Simulation summary

Calculations on SiO2 in Fd-3m with DFT (PBE) yield a bulk modulus of 145 GPa. In experiments on SiO2 (amorphous, fused silica), the bulk modulus is 37 GPa (approximate value).
With HSE06+D3(BJ), we obtain for MgSn<sub>5</sub>O<sub>6</sub> in Cm, No. 8 (+1.6% uniaxial strain along [010]) a calculated smallest direct gap of 2.425 eV.
With SevenNet-0 (machine-learned potential), we obtain for Cd2Mg2ZnTe5 in R3m a lowest optical phonon at the zone centre (negative if imaginary) of 21.35 cm⁻¹.
Calculations on W<sub>3</sub>MoS<sub>8</sub> in P-6m2, No. 187 with PBE0@PBE yield a calculated smallest direct gap of 2.886 eV. Experiment gives Mo0.25W0.75S2 (alloy, P63/mmc) an optical gap of 1.9 eV (1 layer, reflectance contrast at room temperature).
With PET-OMat-S (machine-learned potential), we obtain for ZrW5N6 in P-31m (remark: without LO-TO splitting) a highest zone-center phonon frequency of 582 cm-1.
Calculations on CuAlO2 in Pna21 with PW91 (remark: doubtful: it includes the strain energy of another functional's geometry) yield a formation energy of -1.90 eV/atom.
Calculations on YN in Fm-3m (on the lattice of InN) with DFT (PBE) yield a mean distance to the nearest neighbour of 2.350 Å and a mean distance from the Y site to its 6 nearest neighbours of 2.350 Å.
Calculations on gamma′-Ni<sub>2</sub>Fe<sub>2</sub>N with DFT (PBEsol) yield a density of 7.955 g/cm³, a mean distance to the nearest neighbour of 2.003 Å, a lattice constant a of 3.707 Å, a lattice constant c of 3.692 Å and a mean distance from the Ni site to its first shell of neighbours of 2.508 Å.